When W$_{14}$TaMo [I-42m, No. 121] is calculated with RPBE, the DOS within ~0.4 eV of E$_{F}$ is 0.431 states/eV per atom.
When ZrTi$_{2}$N$_{3}$ [I4/mmm, No. 139] is calculated with DFT-PBE, the DOS within ~0.4 eV of E$_{F}$ is 0.400 states/eV per atom.
We ran PET-MAD-S 1.6 (machine-learned potential) on SrAl$_{4}$ (100) [I4/mmm, No. 139] (8.8 Å film) and found that its specific surface energy is 0.90 J/m2.
When Ta$_{4}$InTe$_{4}$Se$_{4}$ [F-43m, No. 216] is calculated with PET-OMat-S (machine-learned potential), the ΔE$_{f}$ is -0.56 eV per atom.
We ran SevenNet-l3i5 (machine-learned potential) on Zn$_{4}$Se$_{3}$O [Amm2, No. 38] and found that its mean atomic volume is 21.3 Å^3/atom.
When Re (10-10) [P6$_{3}$/mmc, No. 194] (9.6 Å film) is calculated with DFT-PBE, the specific surface energy is 2.89 J/m2.
We ran DFT (LDA) on a (010) surface slab of Ti$_{2}$GaSi (about 10 Å thick (on the ordered crystal's own axes), with Ge for the outermost Ga) (remark: doubtful) and found that its work function is 4.10 eV.
When MoIrO$_{4}$ [P2$_{1}$/c, No. 14] is calculated with DFT-PBEsol, the mean atomic volume is 10.9 Å^3/atom.
When a sheet of WSSe [P-3m1] (4 layers) is calculated with rev-vdW-DF2, the calculated min. direct gap is 1.698 eV. In the lab, WSSe (alloy, P63/mmc) shows an optical gap of 1.77 eV (1 layer, micro-photoluminescence peak).
When ReFeAs [P-62m, No. 189] is calculated with DFT (LDA), the DOS within ~0.4 eV of E$_{F}$ is 0.840 states/eV per atom, the spin polarisation near the Fermi level is 2.24 % and the max. atomic spin moment m$_{s}$ is 0.292 μ_B.
When a neutral Cl vacancy (5-fold site) in Li6VCl8 [Fm-3m] (30-atom cell, from the pure elements) is calculated with DFT-PBE (remark: doubtful: it includes the strain energy of another functional's geometry), the E$_{form}$ is 4.09 eV.
When ordered SnS$_{0.5}$Se$_{0.5}$ (11-20) [R-3m, No. 166] (4.1 Å film) is calculated with DFT-PBE, the specific surface energy is 0.13 J/m2.
We ran HSE03 on RbKBrI (110) [P4/mmm, No. 123] (7.1 Å film) and found that its E$_{vac}$ − E$_{VBM}$ is 6.42 eV.
When ordered Ga$_{0.5}$Al$_{0.5}$As (11-20) [P3m1, No. 156] (6.0 Å film) is calculated with PET-MAD-S 1.6+D3(BJ) (machine-learned potential), the specific surface energy is 0.88 J/m2.
We ran DFT-r2SCAN on Cd on the Ga site (CdGa) in CuPt-type In$_{0.5}$Ga$_{0.5}$As (1 in 7) and found that its ΔE$_{sub}$ is 0.89 eV.
We ran DFT-PBEsol on ordered ZnS$_{0.8}$Se$_{0.2}$ [Cm, No. 8] and found that its lattice constant a is 12.70 Å, its lattice constant b is 3.830 Å, its lattice parameter c is 9.377 Å, its theoretical density is 4.472 g/cm3, its mean nearest-neighbour distance is 2.330 Å and its cell angle beta (conventional cell) is 119.5 degrees.
When LaCuSb$_{2}$ (100) [P4/nmm, No. 129] (8.7 Å film) is calculated with PBE+D3, the work function is 3.73 eV.
When Sb$_{2}$Te$_{3}$ [Pnma, No. 62] is calculated with PET-OMAD-S+D3(BJ) (machine-learned potential), the mean atomic volume is 29.3 Å^3/atom. Experiment gives Sb2Te3 (R-3m) a volume of 31.97 Å³/atom (302 K, diffraction).
We ran DFT-PBE on Al substituting for Zn (site 1 of 3) in LaPt2Zn [P63/mmc] (1 in 6) (remark: doubtful: it includes the strain energy of another functional's geometry) and found that its ΔE$_{sub}$ is -0.62 eV.
We ran HSE06@PBE on an isolated sheet of ordered InSe$_{0.5}$S$_{0.5}$ [R3m, No. 160] (4 layers) and found that its calculated min. direct gap is 1.346 eV.
When an isolated sheet of IrBr$_{3}$ [C2/m, No. 12] (2 layers) is calculated with DFT (LDA), the electron affinity (EA) is 4.34 eV.
We ran PET-OMAD-S (machine-learned potential) on In$_{3}$PAs$_{2}$ (11-20) [P3m1, No. 156] (6.4 Å film) and found that its specific surface energy is 0.60 J/m2.
We ran DFT-r2SCAN on double perovskite Cs$_{2}$AgSbCl$_{6}$ (remark: doubtful: it includes the strain energy of another functional's geometry) and found that its ΔE$_{f}$ is -1.52 eV per atom.
When a substitutional Fe atom (FeMo) in Mo (6.25% Fe) is calculated with DFT-PBE, the lattice constant a is 3.147 Å, the average of the 8 shortest interatomic distances from the doping site is 2.719 Å and the change in average atomic volume is -1.488 %.
We ran PBE+D3(BJ) on the (10-10) surface of delta-AuSn [P63/mmc] (3.8 Å film) and found that its work function is 4.31 eV.
When TiNbAl$_{6}$ [Cmmm, No. 65] is calculated with DFT-PBE, the DOS within ~0.4 eV of E$_{F}$ is 0.323 states/eV per atom.
When Si$_{3}$GeSn$_{2}$ [Imm2, No. 44] is calculated with DFT-r2SCAN, the direction-averaged hole mass m$_{h}$ (harmonic mean) is 0.129 mₑ.
When Al$_{3}$GaSb$_{3}$Bi [Pmm2, No. 25] is calculated with PBE+D3(BJ) (remark: doubtful: it includes the strain energy of another functional's geometry), the excess enthalpy over a mechanical mixture of Pmm2 Ga$_{4}$Sb$_{3}$Bi and Pmm2 Al$_{4}$Sb$_{3}$Bi is 5.408 meV atom⁻¹.
When CsCl-type KCl (110) (13.6 Å film) is calculated with DFT-PBE, the specific surface energy is 0.18 J/m2. As measured, KCl (Fm-3m) has a surface energy of 0.11 J/m² (298 K).
We ran DFT-r2SCAN on N on the C site (NC) in Sn$_{2}$CGe [Pmn2$_{1}$, No. 31] (1 in 8) and found that its DOS within ~0.4 eV of E$_{F}$ is 0.130 states/eV per atom.
When corundum-type In$_{2}$S$_{3}$ (0001) (8.8 Å film) is calculated with HSE06+D3(BJ), the calculated min. direct gap is 2.776 eV. Measurements on bulk In2S3 (β, tetragonal, spinel type, I41/amd) find a smallest direct gap of 2.03 eV.
When PtCuAl$_{4}$ [P4/mmm, No. 123] is calculated with DFT-PBEsol, the mean atomic volume is 16.4 Å^3/atom.